Crystal & Space group & Case & Theory & Aggregate compressional wave velocity VP [km/s] & Transverse sound velocity vt of the polycrystalline aggregate [km/s] & Debye temperature derived from elastic moduli [K] & expt. \\
\hline
GeSiC₂ & P-4m2 & +2% equibiaxial strain in (100) & GGA-PBEsol & 9.303 & 5.964 & 865.1 & - \\
VWC & Pmn21 & - & r2SCAN meta-GGA & 6.648 & 3.726 & 545.5 & - \\
cubic perovskite caesium calcium fluoride & Pm-3m & - & PET-OMAD-S (machine-learned potential) & 4.683 & 2.662 & 335.5 & - \\
zinc-blende AlAs & F-43m & +1.5% biaxial strain in the (110) plane & GGA-PBEsol & 5.716 & 3.293 & 380.8 & unstrained AlAs (F-43m): longitudinal speed of sound = 5.7 km/s (approximate, derived from GaAs/AlAs superlattice line frequencies with elastic model, along growth axis, Raman folded acoustic phonons); unstrained AlAs (sphalerite, F-43m): Debye temperature = 417 K \\
NiBiSe & P2₁3 & - & PET-OMAD-S (machine-learned potential) & 3.913 & 2.079 & 257.6 & - \\
zinc-blende ZnS & F-43m & +2.4% equibiaxial strain in (001) & GGA-PBEsol & 5.361 & 2.871 & 354.8 & unstrained ZnS (sphalerite, F-43m): longitudinal speed of sound = 5.38 km/s (isotropic polycrystalline average), transverse speed of sound = 2.56 km/s; unstrained ZnS (zincblende, F-43m): Debye temperature = 315 K \\
TaTiAl6 & Cmmm & - & GGA-PBEsol & 7.121 & 4.462 & 585.6 & - \\
rock-salt strontium monoxide & Fm-3m & - & rigid-ion Morse (force field) & 5.102 & 2.868 & 369.3 & longitudinal speed of sound = 5.817 km/s (rock salt, single crystal, 298 K, Hill average from single-crystal constants, ultrasonic pulse), transverse speed of sound = 3.43 km/s (rock salt, polycrystal), Debye temperature = 438.1 K (rock salt, 298 K, from elastic constants, Hill average of single-crystal elastic constants, ultrasonic pulse) \\
LuTiRu2 & Fm-3m & - & DFT-LDA & 5.122 & 2.615 & 350.6 & - \\
rock-salt lithium chloride & - & - & GGA-PBEsol & 5.563 & 3.316 & 431.8 & longitudinal speed of sound = 5.256 km/s (rock salt, 295 K, Hill average of single-crystal constants, ultrasonic pulse), transverse speed of sound = 3.058 km/s (NaCl structure, polycrystal, derived from elastic constants and density, VRH average), Debye temperature = 422 K (calorimetric, limit T to 0 K) \\
rock-salt magnesium monoxide & - & under +4.5% shear between [110] and [001] & GGA-PBEsol & 9.514 & 5.899 & 918.6 & unstrained MgO (Fm-3m): longitudinal speed of sound = 9.692 km/s, Debye temperature = 950 K (from elastic constants, approximate value); unstrained MgO (periclase, Fm-3m): transverse speed of sound = 6.041 km/s (single crystal, 298 K, isotropic average from single-crystal data) \\
ZrRu3 & Pm-3m & - & PET-OMat-S (machine-learned potential) & 5.486 & 2.752 & 368.2 & - \\
ScInN₂ & R3m & ε_[11-20] = +0.75%, uniaxial & GGA-PBEsol & 6.187 & 2.953 & 403.0 & - \\
Nowotny–Juza LiCdN & - & - & GGA-PBEsol & 4.846 & 2.271 & 328.1 & - \\
rock-salt calcium monotelluride & Fm-3m & - & PET-OMAD-S (machine-learned potential) & 4.128 & 2.395 & 251.5 & - \\
AuCu3-type YIn₃ & - & constrained to the YSn₃ lattice & PET-MAD-S 1.6 (machine-learned potential) & 3.258 & 1.779 & 199.5 & - \\
rock-salt silver monobromide & Fm-3m & - & GGA-PBEsol & 3.119 & 1.238 & 147.2 & longitudinal speed of sound = 3.06 km/s (low temperature, LA phonon velocity near zone centre), Debye temperature = 140 K (calorimetric, fit at T near theta/2) \\
pyrite-type RhSe2 & Pa-3 & - & PET-OMAD-S (machine-learned potential) & 4.863 & 2.470 & 315.1 & - \\
GaB₃As₄ & P-43m & - & PET-OMAD-S (machine-learned potential) & 6.332 & 3.787 & 498.2 & - \\
NbO & Pm-3m & at 3 GPa & GGA-PBEsol & 8.127 & 4.639 & 668.3 & NbO (ordered defect NaCl, Pm-3m) at ambient pressure: Debye temperature = 657 K (calorimetric, extrapolated to 0 K) \\
B1 sodium iodide & - & - & GGA-PBE & 2.709 & 1.527 & 154.7 & longitudinal speed of sound = 2.731 km/s (NaCl structure, polycrystal, derived from elastic constants and density, VRH average), transverse speed of sound = 1.518 km/s (NaCl structure, polycrystal, derived from elastic constants and density, VRH average), Debye temperature = 167 K (single crystal, from elastic constants, sound velocities measured down to 4.2 K) \\
MgZnO₂ & R3m & ε_[11-20] = +0.75%, uniaxial & GGA-PBEsol & 6.636 & 3.142 & 461.7 & - \\
body-centered cubic vanadium metal & - & - & PET-OMat-S (machine-learned potential) & 5.372 & 1.371 & 196.0 & longitudinal speed of sound = 6 km/s (polycrystal, 293 K), transverse speed of sound = 2.78 km/s (polycrystal, 295 K, ultrasonic interferometry), Debye temperature = 383 K (A2) \\
Au2Bi & Fd-3m & at 4 GPa & PET-OMAD-S (machine-learned potential) & 3.327 & 1.364 & 168.8 & Au2Bi (cubic Laves phase, Fd-3m) at ambient pressure: Debye temperature = 153 K (single crystal, calorimetric, low-temperature heat capacity) \\